Benchmark for double perovskite Cs2NaErCl6

Formation energy
- calculated, r2SCAN+rVV10: -2.543 eV/atom
- lab: -2405 kJ/mol, or -2.493 eV/atom (formation enthalpy, ideal cryolite (elpasolite), cubic, single crystal, 298 K, solution calorimetry with thermochemical cycle)

Lattice constant a
- calculated, GGA-PBEsol: 10.62 Å
- lab: 10.704 Å (elpasolite (cubic K2NaAlF6 type), powder X-ray diffraction)
- lab: 10.704 Å (X-ray powder diffraction)